Q: What does PBEsol give for hexagonal LaHgPb intermetallic in P6_3mc?
A: The N(E) within ~0.2 eV of E_F is 0.605 states/eV per atom, the G_VRH is 21.75 GPa, the E_VRH is 57.62 GPa, the elastic stiffness coefficient c11 is 90.81 GPa, the elastic stiffness coefficient c12 is 62.59 GPa and the elastic stiffness coefficient c13 is 33.45 GPa.

Q: What does PET-OMat-S (machine-learned potential) give for Pt in R-3m?
A: The volume is 15.7 Å³/atom.
When Pt (Fm-3m) is measured, the volume is 15.09 Å³/atom (diffraction).

Task: estimate the r2SCAN result for cubic rubidium lithium aluminum hydride (Rb2LiAlH6) in Fm-3m.
Answer: enthalpy of formation -0.34 eV/atom

Q: What does optB86b-vdW give for orthorhombic PdNiCuSn intermetallic in Pmmm (+2.4% shear, axes [001] and [010])?
A: The N(E) within ~0.2 eV of E_F is 0.440 states/eV per atom, the average Fermi velocity is 5.802 10⁵ m/s, the energy difference ΔE with respect to the unstrained lattice is 1.282 meV/atom and the shear stress is 1.262 GPa.

Q: What does r2SCAN give for monoclinic SnSrCs2GeTe4 in Cm?
A: The calculated band gap is 0.96 eV.

Q: What does r²SCAN+rVV10 give for monoclinic ReVSe3Te in Pm?
A: The calculated band gap is 0.00 eV.

Task: estimate the HSE06 result for trigonal Ti2Si2MoC5 in P3m1 (ordered, space group P3m1, 0% unlike pairs) (remark: doubtful: it includes the strain energy of another functional's geometry).
Answer: ΔE relative to the P3m1 ordered structure (25% unlike pairs) 40.14 meV/atom

Task: estimate the rMS-RPBEl result for IrPt3 in Pm-3m.
Answer: volume 14.7 Å³/atom

Task: estimate the WC result for ErAgPb in P-62m.
Answer: magnetization M 0.83 μB per atom

Q: What does PBEsol give for CrAu5 in Cmmm (-3.6% uniaxial strain along [010])?
A: The magnetization M is 0.69 μB per atom.

Task: estimate the DSH result for C4H5N3O2 in P1 (+3% uniaxial strain along [100], other dimensions held).
Answer: calculated band gap 5.27 eV

Task: estimate the LAK result for rhombohedral Cd4PbS3Se2 in R3m.
Answer: calculated min. direct gap 1.330 eV

Q: What does PET-OMat-S (machine-learned potential) give for tetragonal Rh8Fe2TaZrMg4 in I4/mmm?
A: The G_VRH is 71.50 GPa, the E_VRH is 186.8 GPa, the elastic stiffness coefficient c11 is 233.4 GPa, the elastic stiffness coefficient c12 is 121.5 GPa, the elastic stiffness coefficient c13 is 124.9 GPa and the elastic stiffness coefficient c33 is 237.6 GPa.

Q: What does HSE06 give for orthorhombic magnesium iridium silicide (MgIr2Si2) in Pmmn?
A: The calculated band gap is 0.00 eV.

Q: What does WC give for monoclinic cesium telluride (Cs2Te5) in C2/m?
A: The calculated band gap is 0.57 eV.

Task: estimate the r²SCAN+rVV10 result for monoclinic Mn5Fe intermetallic in Cm (biaxially strained by -0.8% in the (100) plane).
Answer: N(E) within ~0.2 eV of E_F 1.157 states/eV per atom

Q: What does PBEsol give for tetragonal GeTiO3 in P4mm?
A: The volume is 12.4 Å³/atom.

Q: What does BEEF-vdW give for orthorhombic zirconium titanium sulfide (ZrTi2S) in Cmcm?
A: The calculated band gap is 0.00 eV.

Task: estimate the LDA result for Ga5Al3Se7S in P3m1 (at 0.5 GPa).
Answer: conduction-band effective mass 0.21 m_e

Task: estimate the MACE-MPA-0 (machine-learned potential) result for V5Ru2Fe in I4/mmm (+1% uniaxial strain along [001]).
Answer: energy difference ΔE with respect to the unstrained lattice 1.019 meV/atom and σ_uniaxial (tensile > 0) 2.488 GPa

Task: estimate the r²SCAN+D3(BJ) result for trigonal hafnium titanium telluride (HfTi2Te6) in P-31m (biaxially strained by -2.4% in the (0001) plane) (remark: doubtful).
Answer: energy difference ΔE with respect to the unstrained lattice 10.68 meV/atom

Task: estimate the rev-vdW-DF2 result for CoPtPdSi3 in P4mm (at 20 GPa).
Answer: calculated band gap 0.00 eV

Task: estimate the GW (G₀W₀@r²SCAN) result for orthorhombic BaSi2.
Answer: calculated min. direct gap 1.576 eV
Experiment gives BaSi2 (Pnma) a smallest direct gap of 1.39 eV (film, 500 nm, 295 K, direct absorption edge from photocurrent spectrum).

Task: estimate the PET-OMat-S (machine-learned potential) result for monoclinic Ca8Te3SeH8 in C2/m (remark: without LO-TO splitting).
Answer: maximum zone-center phonon frequency (no LO-TO splitting) 1012 1/cm

Task: estimate the r2SCAN result for MnNiF6 in R-3.
Answer: conduction-band effective mass 4.18 m_e

Q: What does r²SCAN-L give for monoclinic strontium silver telluride (SrAg2Te2) in C2/c?
A: The harmonic average of the effective mass of holes over crystal directions is 0.493 m_e and the relative total energy (P-3m1 phase taken as zero) is 57.80 meV/atom.

Q: What does PBEsol give for monoclinic Ta3Si4Ge2 in C2?
A: The volume is 14.9 Å³/atom.

Task: estimate the LDA result for rhombohedral gallium sulfide (GaS) in R-3m (+1.2% axial strain in the [11-20] direction).
Answer: calculated min. direct gap 1.312 eV
Experiment gives GaS (3-layer polytype, R-3m) a band gap of 2.55 eV (film, room-temperature photoluminescence).

Q: What does HSE06+D3 give for triclinic C7H6ClNO2 in P-1 (under 1.5 GPa)?
A: The calculated min. direct gap is 4.585 eV.

Q: What does PBEsol give for orthorhombic indium gallium nitride (In2GaN3) in Immm?
A: The conduction-band effective mass is 0.09 m_e.

Q: What does r2SCAN give for tetragonal scandium silver arsenide (ScAg5As) in P4/mmm (biaxially strained by +2% in the (001) plane)?
A: The N(E) within ~0.2 eV of E_F is 0.471 states/eV per atom, the energy difference ΔE with respect to the unstrained lattice is 2.598 meV/atom and the average in-plane stress (σ_xx + σ_yy)/2 (tensile > 0) is 1.166 GPa.

Q: What does PBEsol give for hexagonal strontium platinum oxide (SrPtO3) in P6_3/mmc?
A: The harmonic average of the effective mass of holes over crystal directions is 1.695 m_e.